Computed values

- MoSiTe3 [R-3]: r²SCAN linear response, Monte Carlo AFM transition temperature T_N from linear-response J_ij 204 K
- Cs2MnSnCl6 [Fm-3m], transition: Néel: r²SCAN linear response, Monte Carlo AFM transition temperature T_N from linear-response J_ij 8 K
- ordered Sr0.5Ca0.5CoN [Pmmm], transition: Néel: r²SCAN linear response, Monte Carlo AFM transition temperature T_N from linear-response J_ij 586 K
- LiPdGaF6 [P-31c], transition: Néel: r²SCAN linear response, Monte Carlo AFM transition temperature T_N from linear-response J_ij 24 K
- F3NaNi [Pm-3m]: r²SCAN linear response, Monte Carlo AFM transition temperature T_N from linear-response J_ij 335 K [experiment: F3NaNi (Pnma): Néel temperature = 142 K]
- AuF7V [P1]: r²SCAN linear response, Monte Carlo AFM transition temperature T_N from linear-response J_ij 56 K
- BaMn2As2 [I4/mmm], transition: Néel: PBE linear response, Monte Carlo AFM transition temperature T_N from linear-response J_ij 441 K [experiment: Néel temperature = 625 K (by neutron diffraction, on a powder)]
- Cl4CsTi [Cmcm]: r²SCAN linear response, Monte Carlo AFM transition temperature T_N from linear-response J_ij 41 K
- Br3ClK2Ni [Immm]: r²SCAN linear response, Monte Carlo AFM transition temperature T_N from linear-response J_ij 230 K
- CsIrO8P2 [C2/m]: r²SCAN linear response, Monte Carlo AFM transition temperature T_N from linear-response J_ij 35 K
- RbCoCl3 [P4/mmm]: r²SCAN linear response, Monte Carlo AFM transition temperature T_N from linear-response J_ij 338 K [experiment: RbCoCl3 (P63/mmc): Néel temperature = 28 K (by Mössbauer spectroscopy)]
- chalcopyrite CuFeS2: r²SCAN linear response, Monte Carlo AFM transition temperature T_N from linear-response J_ij 717 K [experiment: Néel temperature = 550 °C (chalcopyrite)]
- AgNiF3 [R-3c]: r²SCAN linear response, Monte Carlo AFM transition temperature T_N from linear-response J_ij 223 K
- FeO4V [I41md], transition: Néel: PBE+U linear response, Monte Carlo AFM transition temperature T_N from linear-response J_ij 144 K [experiment: FeO4V (P-1): Néel temperature = 22 K (for Fe, of the Fe moments, by heat capacity and magnetic susceptibility, on a polycrystal)]
- Cs4Li2P4Ru [P-42m]: r²SCAN linear response, Monte Carlo AFM transition temperature T_N from linear-response J_ij 106 K
- BaFe2Se4 [I4/m], transition: Néel: r²SCAN linear response, Monte Carlo AFM transition temperature T_N from linear-response J_ij 398 K
- SrRu2O6 [P-31m], transition: Néel: r²SCAN linear response, Monte Carlo AFM transition temperature T_N from linear-response J_ij 357 K [experiment: Néel temperature = 560 K]
- NO4PV2 [Fdd2], transition: Néel: r²SCAN linear response, Monte Carlo AFM transition temperature T_N from linear-response J_ij 393 K
- Ba2Fe3O8Sm [P4/mmm]: r²SCAN linear response, Monte Carlo AFM transition temperature T_N from linear-response J_ij 691 K
- As3Mn2RbZn2 [P-4m2], transition: Néel: r²SCAN linear response, Monte Carlo AFM transition temperature T_N from linear-response J_ij 206 K
- HKMnO [Cc], transition: Néel: r²SCAN linear response, Monte Carlo AFM transition temperature T_N from linear-response J_ij 354 K
- FeO2Rb [I-42d]: r²SCAN linear response, Monte Carlo AFM transition temperature T_N from linear-response J_ij 1025 K
- BaFe2S2Se2 [C2/m]: r²SCAN linear response, Monte Carlo AFM transition temperature T_N from linear-response J_ij 384 K
- Cl4CsITi2 [C2/m], transition: Néel: r²SCAN linear response, Monte Carlo AFM transition temperature T_N from linear-response J_ij 148 K